DFT results

LaAlSi (space group P-6m2, No. 187) was studied in PW91 (remark: doubtful), where its average DOS within approximately ±0.2 eV of the Fermi level equals 0.220 states/eV per atom. Experiment gives Ir (Fm-3m) a product of resistivity and mean free path of 3.8 10⁻¹⁶ Ω m² (film, 295 K, by Fuchs' model, Fuchs-Sondheimer fit of resistivity against thickness). Ir (iridium) (+3% biaxial strain parallel to (001)) was studied in DFT-PBEsol, where its average DOS within approximately ±0.2 eV of the Fermi level equals 0.971 states/eV per atom, its mean magnitude of the group velocity on the Fermi surface equals 7.465 10⁵ m/s, its directionally averaged bare plasma frequency equals 10.36 eV, its intraband plasma frequency ω_p (E ∥ ab) equals 10.48 eV, its Drude plasma energy ħω_p along the c axis equals 10.11 eV and its bulk resistivity × MFP, directional mean equals 3.750 10⁻¹⁶ Ω m². PtSnO2 (space group R-3m, No. 166) was studied in WC, where its average DOS within approximately ±0.2 eV of the Fermi level equals 0.453 states/eV per atom and its mean magnitude of the group velocity on the Fermi surface equals 4.170 10⁵ m/s. Within DFT-PBEsol, VMoN2 (space group Imm2, No. 44) is found to have an average DOS within approximately ±0.2 eV of the Fermi level of 0.464 states/eV per atom, a mean magnitude of the group velocity on the Fermi surface of 4.105 10⁵ m/s, a Hill-averaged shear modulus G_H of 245.2 GPa, a VRH Young's modulus of 603.0 GPa, a directionally averaged bare plasma frequency of 4.991 eV and a bulk resistivity × MFP, directional mean of 8.734 10⁻¹⁶ Ω m². Within DFT-PBEsol, rock-salt LaSb (space group Fm-3m) (-3% biaxial strain in the (001) plane, other dimensions held) is found to have an average DOS within approximately ±0.2 eV of the Fermi level of 0.175 states/eV per atom, a mean magnitude of the group velocity on the Fermi surface of 4.903 10⁵ m/s, a directionally averaged bare plasma frequency of 1.835 eV, an intraband plasma frequency ω_p (E ∥ ab) of 1.854 eV, a Drude plasma energy ħω_p along the c axis of 1.796 eV and a bulk resistivity × MFP, directional mean of 78.07 10⁻¹⁶ Ω m². ScS (scandium monosulfide) (space group Fm-3m, No. 225) (at the lattice parameters of YS) was studied in revPBE, where its average DOS within approximately ±0.2 eV of the Fermi level equals 0.663 states/eV per atom and its mean magnitude of the group velocity on the Fermi surface equals 6.104 10⁵ m/s. Within DFT-PBEsol, AlB2-type ScB2 (space group P6/mmm) (-0.8% biaxial strain in the (10-10) plane) is found to have an average DOS within approximately ±0.2 eV of the Fermi level of 0.302 states/eV per atom, a mean magnitude of the group velocity on the Fermi surface of 6.107 10⁵ m/s, a directionally averaged bare plasma frequency of 5.706 eV, a bulk resistivity × MFP, directional mean of 9.614 10⁻¹⁶ Ω m², an energy relative to the unstrained structure of 2.021 meV/atom and a mean in-plane normal stress in the tension-positive convention of -4.221 GPa. Within DFT (LDA), D022-TiGa3 (+1% (001) biaxial strain, out-of-plane dimension fixed) is found to have an average DOS within approximately ±0.2 eV of the Fermi level of 0.381 states/eV per atom, a mean magnitude of the group velocity on the Fermi surface of 5.263 10⁵ m/s, an energy relative to the unstrained structure of 3.080 meV/atom and a mean in-plane normal stress in the tension-positive convention of 3.014 GPa. rock-salt ScSb (space group Fm-3m) was studied in DFT-PBE, where its average DOS within approximately ±0.2 eV of the Fermi level equals 0.183 states/eV per atom, its mean magnitude of the group velocity on the Fermi surface equals 6.589 10⁵ m/s, its Hill-averaged shear modulus G_H equals 35.86 GPa, its VRH Young's modulus equals 91.09 GPa, its c11 equals 151.3 GPa and its c12 equals 23.48 GPa. Within PW91, HfWTiC3 (space group P3m1) is found to have an average DOS within approximately ±0.2 eV of the Fermi level of 0.263 states/eV per atom. sudburyite (palladium antimonide) (space group P6_3/mmc, No. 194) was studied in DFT-PBE, where its average DOS within approximately ±0.2 eV of the Fermi level equals 0.449 states/eV per atom and its mean magnitude of the group velocity on the Fermi surface equals 8.198 10⁵ m/s. CuPt (space group P-6m2, No. 187) was studied in PBE+SOC, where its average DOS within approximately ±0.2 eV of the Fermi level equals 0.441 states/eV per atom and its mean magnitude of the group velocity on the Fermi surface equals 6.676 10⁵ m/s. Within DFT (LDA), NbP (niobium phosphide) (space group P-6m2, No. 187) is found to have an average DOS within approximately ±0.2 eV of the Fermi level of 0.301 states/eV per atom, a mean magnitude of the group velocity on the Fermi surface of 3.108 10⁵ m/s, a Hill-averaged shear modulus G_H of 122.4 GPa, a VRH Young's modulus of 306.7 GPa, a c11 of 287.4 GPa and a c12 of 126.5 GPa. BaSn2Sb2 (space group P-3m1) was studied in DFT (LDA), where its average DOS within approximately ±0.2 eV of the Fermi level equals 0.590 states/eV per atom. Al2Pt (space group I4/mmm, No. 139) was studied in DFT-PBEsol, where its average DOS within approximately ±0.2 eV of the Fermi level equals 0.239 states/eV per atom, its mean magnitude of the group velocity on the Fermi surface equals 9.525 10⁵ m/s, its Hill-averaged shear modulus G_H equals 45.29 GPa, its VRH Young's modulus equals 124.0 GPa and its Poisson's ratio ν_H in the Hill approximation equals 0.369. CaIrSi3 (space group I4mm, No. 107) was studied in AM05, where its average DOS within approximately ±0.2 eV of the Fermi level equals 0.375 states/eV per atom. Within DFT (LDA), VB (vanadium monoboride) (space group Cmcm, No. 63) (at the lattice parameters of MoB) is found to have an average DOS within approximately ±0.2 eV of the Fermi level of 0.377 states/eV per atom and a mean magnitude of the group velocity on the Fermi surface of 3.376 10⁵ m/s. Heusler LiAg2Sn (space group Fm-3m) was studied in DFT (LDA), where its average DOS within approximately ±0.2 eV of the Fermi level equals 0.232 states/eV per atom and its mean magnitude of the group velocity on the Fermi surface equals 11.94 10⁵ m/s. Within LAK, ZrSiTe (zirconium silicon telluride) (space group P4/nmm, No. 129) (remark: doubtful) is found to have an average DOS within approximately ±0.2 eV of the Fermi level of 0.072 states/eV per atom. NbMoCN (space group P3m1) was studied in WC, where its average DOS within approximately ±0.2 eV of the Fermi level equals 0.295 states/eV per atom and its mean magnitude of the group velocity on the Fermi surface equals 3.422 10⁵ m/s. Within optB88-vdW, Be (beryllium) (space group P6_3/mmc, No. 194) (uniaxial strain ∥ [0001]: +1.2%) is found to have an average DOS within approximately ±0.2 eV of the Fermi level of 0.057 states/eV per atom, a directionally averaged bare plasma frequency of 5.441 eV, an intraband plasma frequency ω_p (E ∥ ab) of 5.806 eV, a Drude plasma energy ħω_p along the c axis of 4.626 eV, a bulk resistivity × MFP, directional mean of 20.77 10⁻¹⁶ Ω m² and an in-plane ρλ product of 18.78 10⁻¹⁶ Ω m². NaAlSi (space group P4/nmm, No. 129) (+2% (001) biaxial strain, out-of-plane dimension fixed) was studied in DFT-PBEsol, where its average DOS within approximately ±0.2 eV of the Fermi level equals 0.140 states/eV per atom, its directionally averaged bare plasma frequency equals 2.175 eV, its intraband plasma frequency ω_p (E ∥ ab) equals 2.649 eV, its Drude plasma energy ħω_p along the c axis equals 0.408 eV, its bulk resistivity × MFP, directional mean equals 50.27 10⁻¹⁶ Ω m² and its in-plane ρλ product equals 34.07 10⁻¹⁶ Ω m². Within DFT-r2SCAN, Zr2TiC3 (space group P-3m1, No. 164) is found to have an average DOS within approximately ±0.2 eV of the Fermi level of 0.133 states/eV per atom, a directionally averaged bare plasma frequency of 3.451 eV, a Drude plasma energy ħω_p along the c axis of 3.527 eV, a bulk resistivity × MFP, directional mean of 28.00 10⁻¹⁶ Ω m², an in-plane ρλ product of 29.25 10⁻¹⁶ Ω m² and a c-axis resistivity scaling figure of merit (ρ_0λ) of 25.80 10⁻¹⁶ Ω m². Pt2Si3 (space group P-3m1, No. 164) was studied in DFT (LDA), where its average DOS within approximately ±0.2 eV of the Fermi level equals 0.429 states/eV per atom. Within DFT-PBEsol, TaSiC2 (space group P-4m2, No. 115) is found to have an average DOS within approximately ±0.2 eV of the Fermi level of 0.506 states/eV per atom, a mean magnitude of the group velocity on the Fermi surface of 4.176 10⁵ m/s, a Hill-averaged shear modulus G_H of 58.05 GPa, a VRH Young's modulus of 159.2 GPa, a c11 of 362.4 GPa and a c12 of 95.33 GPa. Within DFT (LDA), H-phase Ti2AlN (+1% (0001) biaxial strain, out-of-plane dimension fixed) is found to have an average DOS within approximately ±0.2 eV of the Fermi level of 0.477 states/eV per atom. HfZr2N3 (space group I4/mmm, No. 139) was studied in DFT-r2SCAN, where its average DOS within approximately ±0.2 eV of the Fermi level equals 0.293 states/eV per atom, its Hill-averaged shear modulus G_H equals 158.3 GPa, its VRH Young's modulus equals 396.4 GPa, its c11 equals 471.6 GPa, its c12 equals 217.1 GPa and its c13 equals 119.3 GPa. Within DFT-r2SCAN, NiAs-type ScTe (space group P63/mmc) is found to have an average DOS within approximately ±0.2 eV of the Fermi level of 0.698 states/eV per atom, a mean magnitude of the group velocity on the Fermi surface of 3.675 10⁵ m/s, a Hill-averaged shear modulus G_H of 36.13 GPa, a VRH Young's modulus of 91.75 GPa, a c11 of 94.90 GPa and a c12 of 34.66 GPa. cubic ReO3 (space group Pm-3m) was studied in rev-vdW-DF2 (remark: doubtful), where its average DOS within approximately ±0.2 eV of the Fermi level equals 0.229 states/eV per atom. As measured, Ag (Fm-3m) has a plasma energy of 9.01 eV. Ag (silver) was studied in DFT (LDA), where its average DOS within approximately ±0.2 eV of the Fermi level equals 0.257 states/eV per atom, its mean magnitude of the group velocity on the Fermi surface equals 14.35 10⁵ m/s, its directionally averaged bare plasma frequency equals 9.359 eV and its bulk resistivity × MFP, directional mean equals 8.156 10⁻¹⁶ Ω m². TiH2 (space group I4/mmm) (on the lattice of ZrH2) was studied in DFT-PBEsol, where its average DOS within approximately ±0.2 eV of the Fermi level equals 0.397 states/eV per atom, its mean magnitude of the group velocity on the Fermi surface equals 2.361 10⁵ m/s, its directionally averaged bare plasma frequency equals 2.689 eV, its intraband plasma frequency ω_p (E ∥ ab) equals 2.618 eV, its Drude plasma energy ħω_p along the c axis equals 2.826 eV and its bulk resistivity × MFP, directional mean equals 20.32 10⁻¹⁶ Ω m². Within WC, fluorite-type AuIn2 (under 2 GPa) is found to have an average DOS within approximately ±0.2 eV of the Fermi level of 0.340 states/eV per atom and a mean magnitude of the group velocity on the Fermi surface of 11.74 10⁵ m/s.